DFT results

Within r²SCAN, YInO<sub>3</sub> (space group Pnma) is found to have a m<sub>e</sub>* of 0.39 m₀.
MgTiAgIn (space group P4mm) was studied in PBEsol, where its Debye temperature Θ<sub>D</sub> from the average sound velocity equals 295.2 K.
Within r²SCAN, SnMo3Se8 (space group R-3) (remark: without LO-TO splitting) is found to have a maximum zone-center phonon frequency (no LO-TO splitting) of 205 cm^-1.
Within r2SCAN+SOC, Au2HgSnTe4 (space group I-42m, tetragonal) is found to have a volume of 33.1 Å3/atom.
Within r²SCAN, ZB GaAs is found to have a maximum zone-centre phonon frequency ω<sub>max</sub> of the modelled cell of 265.3 cm^-1.
Within LDA, tetragonal scheelite BiVO4 (space group I41/a) is found to have a calculated smallest direct gap of 2.103 eV.
Within HSE06, LuBiO<sub>4</sub> (space group C2/c) is found to have a mean distance between the lutetium site and the 6 closest atoms of 2.288 angstrom.
Within HSE12s, Ge<sub>2</sub>SSe<sub>2</sub>Te (space group P3m1) is found to have a density of states within about 0.2 eV of the Fermi energy of 0.368 states/eV per atom.
Pd<sub>5</sub>Ge<sub>7</sub> (space group I4mm) was studied in HSE06, where its ΔH<sub>f</sub> equals -0.33 eV atom⁻¹.
Within OFR2, KScS2 (space group P-3m1) is found to have a volume of 22.6 Å3/atom. In the lab, KScS2 (R-3m) shows a volume of 22.76 Å³/atom (292 K, diffraction).
Within PBEsol, In<sub>2</sub>AlGa<sub>3</sub>Sb<sub>6</sub> (space group P1) is found to have a ΔH<sub>f</sub> of -0.10 eV atom⁻¹.
Sc<sub>2</sub>Se<sub>3</sub> (space group Immm) was studied in PBEsol, where its structural energy difference relative to the R-3 form equals 5.30 meV/atom.
Cr<sub>2</sub>In (space group I4/mmm) was studied in r²SCAN (remark: without LO-TO splitting), where its maximum zone-center phonon frequency (no LO-TO splitting) equals 357 cm^-1.
Within SCAN, Ti<sub>4</sub>C<sub>2</sub>GeSn (space group P-6m2) (remark: doubtful: it includes the strain energy of another functional's geometry) is found to have a ΔH<sub>f</sub> of -0.89 eV atom⁻¹.
SrAl<sub>2</sub>Bi<sub>2</sub> (space group P6<sub>3</sub>/mmc) was studied in PBEsol (remark: without LO-TO splitting), where its maximum zone-center phonon frequency (no LO-TO splitting) equals 382 cm^-1.
Within PET-OMat-S (machine-learned potential), LaSc<sub>2</sub>Si<sub>3</sub> (space group P4/mmm) is found to have a ΔH<sub>f</sub> of -0.52 eV atom⁻¹.
EuGe2-type BaSi<sub>2</sub> (at p = 0.5 GPa) was studied in HSE03, where its volume equals 25.1 Å3/atom. In the lab, BaSi2 (P-3m1) at ambient pressure shows a volume of 25.20 Å³/atom (diffraction).
Ag<sub>2</sub>LiGaF<sub>6</sub> (space group Fm-3m) was studied in r²SCAN, where its ε(0) equals 12.7.
TiIr2 (space group Cmmm) was studied in r2SCAN+rVV10, where its density of states within about 0.2 eV of the Fermi energy equals 0.562 states/eV per atom.
In<sub>2</sub>Si<sub>2</sub>S<sub>3</sub>O<sub>3</sub> (space group P1) was studied in r²SCAN (remark: without LO-TO splitting), where its maximum zone-center phonon frequency (no LO-TO splitting) equals 876 cm^-1.
Within PBEsol+SOC, VMoSe<sub>3</sub>Te (space group P3m1) is found to have a magnetic moment of 0.14 Bohr magnetons per atom.
Within r²SCAN, Li<sub>2</sub>PbCl<sub>4</sub> (space group C2/m) (remark: without LO-TO splitting) is found to have a maximum zone-center phonon frequency (no LO-TO splitting) of 390 cm^-1.
LiTl<sub>4</sub>F<sub>5</sub> (space group I4/m) was studied in HSE06, where its calculated band gap E<sub>g</sub> equals 3.26 eV.
CdSiF<sub>6</sub> (space group R-3) was studied in PBEsol, where its calculated smallest direct gap equals 5.168 eV.
Within PBEsol, Cu<sub>2</sub>In (space group C2/c) ((010) in-plane biaxial strain of +1.2%) is found to have a lowest optical-branch frequency at the BZ center (negative for an imaginary mode) of 42.09 cm^-1.
Within r2SCAN+D3(BJ)-ATM, RbRhS<sub>2</sub> (space group P-3m1) is found to have a hole effective mass m<sub>h</sub>* harmonically averaged over directions of 1.282 m₀.
GaGeO3 (space group P-31m) was studied in LDA, where its bulk elastic modulus equals 135 GPa.
CsRbGeBr<sub>4</sub> (space group I4mm) ((110) in-plane biaxial strain of +2%) was studied in PBEsol (remark: doubtful), where its mean high-frequency relative permittivity equals 5.185 and its orientationally averaged refractive index in the long-wavelength limit equals 2.277.
cubic perovskite BaNbO<sub>3</sub> (space group Pm-3m) was studied in HSE03+SOC, where its volume equals 13.6 Å3/atom. In the lab, it shows a volume of 13.18 Å³/atom (diffraction).
BaSr<sub>3</sub>Mg<sub>2</sub>As<sub>3</sub>P (space group Cm) was studied in PBEsol, where its hole effective mass m<sub>h</sub>* harmonically averaged over directions equals 0.403 m₀, its maximum zone-centre phonon frequency ω<sub>max</sub> of the modelled cell equals 296.1 cm^-1 and its energy relative to the composition-weighted average of BaSr<sub>3</sub>Mg<sub>2</sub>As<sub>4</sub> and BaSr<sub>3</sub>Mg<sub>2</sub>P<sub>4</sub> in their Cm forms equals -3.020 meV/atom.
LaVO<sub>4</sub> (space group P4/nbm) (at p = 3 GPa) was studied in PBEsol, where its volume equals 12.8 Å3/atom. In the lab, LaVO4 (P21/c) at ambient pressure shows a volume of 13.91 Å³/atom (diffraction).
Ag2HgGeTe4 (space group I-42m) (+0.5% biaxial strain in the (100) plane) was studied in PET-OMat-S+D3(BJ) (machine-learned potential), where its strain energy equals 0.178 meV/atom and its average in-plane stress (tensile positive) equals 0.170 GPa.